Simulation summary

- trigonal TaWS₂Se₂ (space group P3m1, No. 156): r²SCAN+rVV10 average DOS within approximately ±0.4 eV of the Fermi level 0.347 states/eV per atom
- Sc4In3N7 (space group C2/m), neutral Sc-on-In antisite (site 2 of 2), 28-atom cell: B3LYP calculated widest DOS gap near the Fermi level E_F 2.731 eV, calculated E_LUMO − E_HOMO 2.731 eV
- cubic aluminum nitride (space group F4̄3m, No. 216), (110)-oriented surface, film 9.3 angstroms in thickness: HSE06 calculated lowest direct band-gap energy E_dir 4.148 eV [expt.: AlN (F-43m): smallest direct gap = 5.93 eV (film, spectroscopic ellipsometry)]
- rhombohedral ZrTiN₂ (space group R3̄m, No. 166): GGA-PBE cell volume per atom 10.9 Å^3/atom
- monoclinic HfZr₂S₂Se₂Te₂ (space group C2, No. 5): HSE06 calculated band gap 0.74 eV
- cubic Sc₆B₂TlSn (space group Fm3̄m, No. 225): LDA (remark: doubtful: differences from other cells or methods may come from unequal k-meshes, smearings or other settings) ω_max(Γ) of the simulation cell 556.8 1/cm
- monoclinic NbNO (space group C2/m, No. 12): GGA-PBEsol (remark: doubtful) average electron effective mass 1.46 m_e
- In3AlN4 (space group Pm), Ge substituting for Al, 1 in 4: rev-vdW-DF2 (remark: doubtful: it includes the strain energy of another functional's geometry) ΔE_sub 2.84 eV
- trigonal SnPtS₂Se₂ (space group P3m1, No. 156), neutral Se-on-Pt antisite (Se(Pt)), 24-atom simulation cell, with respect to the elemental phases: LAK (remark: doubtful: it includes the strain energy of another functional's geometry) formation energy E_f 2.90 eV
- beta-Mn2V2O7 (space group C2/m): LDA (remark: not the ground state) highest spin magnetic moment among all atomic sites 4.501 μ_B [expt.: Mn2V2O7 (alpha, triclinic, P-1): ordered moment = 5.19 μB (single crystal, for Mn, 4 K, single-crystal neutron diffraction refinement)]
- trigonal TiMoSSe₃ (space group P3m1, No. 156), neutral Se-on-Mo antisite (Se(Mo)), 24-atom simulation cell, with respect to the elemental phases: LDA (remark: doubtful: it includes the strain energy of another functional's geometry) formation energy E_f 5.05 eV
- orthorhombic Mo₂S₃Te (space group Pmn2₁, No. 31), neutral Te-site vacancy (V(Te)), cell size N_atoms = 24: rev-vdW-DF2 average nearest-neighbor outward relaxation at the defect site -0.068 Å, greatest distance moved by any host atom 0.080 Å
- tetragonal WIrO₆ (space group P4/mmm, No. 123), neutral O-site vacancy (V(O)) (next to 2 Ir), cell size N_atoms = 32: GGA-PBEsol average DOS within approximately ±0.4 eV of the Fermi level 0.475 states/eV per atom
- L10 NiFe (space group P4/mmm, No. 123), (110)-oriented surface, film 5.2 angstroms in thickness: RPBE (remark: doubtful: it includes the strain energy of another functional's geometry) specific surface energy 2.04 J m-2
- rocksalt rubidium hydride (space group Fm3̄m, No. 225), (110)-oriented surface, film 8.4 angstroms in thickness: GGA-PBEsol specific surface energy 0.27 J m-2
- orthorhombic B₃P₂N (space group Cmcm, No. 63), sheet, 2-layer stack: HSE06 calculated lowest direct band-gap energy E_dir 0.860 eV